Simulation summary

formula & symmetry & case & theory & remark & result & observed \\
\hline
Pb3ZnS2Se2 & Cm & - & DFT (PBEsol) & - & energy of formation -0.43 eV per atom & - \\
monoclinic GaAl$_{3}$N$_{4}$ & Pm, no. 6 & +3.6% [100] uniaxial strain, lateral dimensions fixed & PET-OMAD-S (machine-learned potential) & - & energy relative to the unstrained cell 14.89 meV/atom; uniaxial stress, positive in tension 12.19 GPa & - \\
cubic Li$_{3}$SbO$_{4}$ & P$\bar{4}$3m, no. 215 & - & PBEsol0 & - & calculated band gap 5.77 eV & - \\
trigonal Ti$_{2}$V$_{3}$MoN$_{6}$ & P3m1, no. 156 & - & DFT (r2SCAN) & - & density of states within about 0.4 eV of the Fermi level 0.677 states/eV per atom & - \\
W2Mo2S3Te5 & Pm & -0.75% uniaxial strain along [100] & HSE06@PBE & - & calculated band gap 1.20 eV & - \\
InGaN2 & Pmn21 & +2% uniaxial strain along [010] & PW91 & - & calculated smallest direct gap 0.247 eV & In0.5Ga0.5N (alloy, wurtzite, P63mc): band gap = 1.75 eV (film, 295 K, optical absorption) \\
monoclinic MnSb$_{2}$S$_{4}$ & - & - & r2SCAN+rVV10 & - & shortest distance from Mn to its first shell of neighbours 2.495 Å; longest distance from Mn to its first shell of neighbours 2.622 Å & - \\
rhombohedral Mo$_{2}$CrN$_{3}$ & R32, no. 155 & - & MACE-MPA-0 (machine-learned potential) & without LO-TO splitting & top optical phonon 597 cm⁻¹ & - \\